At the HISS level, zinc-blende ZnS (space group F-43m) (+4.5% shear strain between [110] and [001]) shows a computed band gap of 3.77 eV. When unstrained ZnS (zinc blende, F-43m) is measured, the band gap is 3.7 eV.
At the r²SCAN level, monoclinic B₄NP₂As (space group Cm) (remark: without LO-TO splitting) shows a highest phonon wavenumber at q = 0 (without LO–TO splitting) of 901 cm⁻¹.
At the AM05 level, tetragonal Sc₂NiZn (space group P4/mmm) shows an enthalpy of formation of -0.42 eV/atom.
According to MS0, FrBa2F5 (space group I4/mmm) has an electron band mass of 0.47 m_0.
According to r²SCAN, monoclinic In₆AsP₂Sb₃ (space group C2/m) has an enthalpy of formation of -0.07 eV/atom.
According to rVV10, Sn2Ge3SeTe4 (space group R3m) has a hole conductivity effective mass (directional harmonic mean) of 0.355 m_0.
According to HSE06, Rh2AgGe (space group P4/mmm) has an enthalpy of formation of -0.19 eV/atom.
At the rVV10 level, monoclinic CdSbCl (space group P2₁/m) shows a hole conductivity effective mass (directional harmonic mean) of 0.483 m_0, a G_Hill of 8.43 GPa, a Hill Young's modulus E_H of 22.14 GPa and a Poisson's ratio ν_H in the Hill approximation of 0.313.
According to r²SCAN, cubic VIr₂Ga (space group Fm-3m) has a volume of 14.1 A^3/atom.
At the HSE06 level, tetragonal SrPd₂As₂ (space group I4/mmm) shows a computed band gap of 0.00 eV. Experimentally, it has a band gap of 0 eV (ThCr2Si2 type, collapsed tetragonal, a metal, no gap).
According to BLYP, rhombohedral IrAuCu₂ (space group R3m) has a computed band gap of 0.00 eV.
According to GGA-PBEsol, orthorhombic ZnAgIn₂Al₆ (space group Amm2) has an enthalpy of formation of 0.08 eV/atom.
According to GGA-PBEsol, monoclinic Ag₂ZnSiSSe₃ (space group Cm) has an electron band mass of 0.10 m_0.
At the GGA-PBEsol level, KGaAsH (space group P3m1) shows a volume of 20.8 A^3/atom.
At the r²SCAN+rVV10 level, monoclinic strontium plumbate (space group C2/m) shows a computed E_g^dir of 1.707 eV. As measured, SrPbO3 (Pnma) has a band gap of 1.76 eV (optical).
At the r²SCAN level, cubic Sc₂ZnIn (space group Fm-3m) shows a volume of 20.5 A^3/atom.
According to PET-OMAD-S+D3(BJ) (machine-learned potential), orthorhombic Cl₃F (space group Cmc2₁) has a lowest ω_opt(Γ) (< 0 if imaginary) of 39.68 cm⁻¹.
At the r²SCAN level, CuBiO4 (space group I-4) (remark: doubtful: two programs disagree under PBEsol) shows a computed E_g^dir of 0.849 eV.
At the r²SCAN level, orthorhombic Ca₂ZnNi₂ (space group Immm) (at the lattice parameters of Ca₂MgNi₂) shows a near-Fermi-level density of states (DOS, window half-width ≈ 0.2 eV) of 0.508 states/eV per atom.
At the GGA-PBEsol level, LaZrCo2 (space group P4/mmm) shows a volume of 17.6 A^3/atom.
According to GGA-PBEsol, trigonal SrPbTeO₆ (space group P312) has an enthalpy of formation of -1.56 eV/atom.
At the PBEsol+D3(BJ) level, rhombohedral KNaCa₂Br₆ (space group R3) (remark: doubtful: it includes the strain energy of another functional's geometry) shows an enthalpy of formation of -2.14 eV/atom.
At the HSE06 level, monoclinic Sc₆Bi₂SbS₃ (space group C2/m) (ε_[010] = +0.8%, uniaxial) shows a volume of 21.6 A^3/atom.
According to PBEsol+SOC, tetragonal InScTi₂Ag₂ (space group I4mm) has a net spin moment of 0.25 Bohr magnetons per atom.
According to GGA-PBEsol, AgCu (space group Amm2) has a volume of 16.1 A^3/atom.
At the r²SCAN level, tetragonal beryllium telluride (space group P4₂/mnm) shows a lowest ω_opt(Γ) (< 0 if imaginary) of 24.44 cm⁻¹, a directionally averaged lattice thermal conductivity κ_L at room temperature of 26.49 W m⁻¹ K⁻¹, a phonon thermal conductivity perpendicular to the c-axis at room temperature of 20.85 W m⁻¹ K⁻¹, a lattice thermal conductivity parallel to c (300 K) of 37.77 W m⁻¹ K⁻¹ and a Tr(κ_L)/3 at room temperature with zero isotopic mass variance of 32.27 W m⁻¹ K⁻¹.
According to r²SCAN, trigonal Zn₂SnS₂Se (space group P3m1) has an electron band mass of 0.21 m_0.
According to rev-vdW-DF2, Pd4Sn (space group P2/m) has a near-Fermi-level density of states (DOS, window half-width ≈ 0.4 eV) of 0.541 states/eV per atom.
According to GGA-PBEsol, orthorhombic LaYPt₂ (space group Amm2) (biaxial ε_∥ = -0.8%, (001) plane) has a lowest ω_opt(Γ) (< 0 if imaginary) of 67.74 cm⁻¹.
At the GGA-PBEsol level, Ca2La2Al3GaSi4 (space group Cm) shows a near-Fermi-level density of states (DOS, window half-width ≈ 0.4 eV) of 0.448 states/eV per atom, a G_Hill of 50.54 GPa, a Hill Young's modulus E_H of 121.5 GPa, a highest Γ-point phonon frequency of the simulation cell of 455.1 cm⁻¹, an energy of mixing ΔE_mix (reference states: CaLaAl₂Si₂ and CaLaGa₂Si₂, both in space group P-3m1) of 1.217 meV atom⁻¹ and a Poisson's ratio ν_H in the Hill approximation of 0.202.
According to MS-PBEl, monoclinic hafnium oxide (space group C2/m) has a computed band gap of 5.25 eV. Experimentally, HfO2 (phase not stated) has a band gap of 6.07 eV.
According to WC, hexagonal ZrAuGa (space group P6₃mc) (remark: doubtful: it includes the strain energy of another functional's geometry) has a ΔE (vs. F-43m phase) of -76.02 meV atom⁻¹.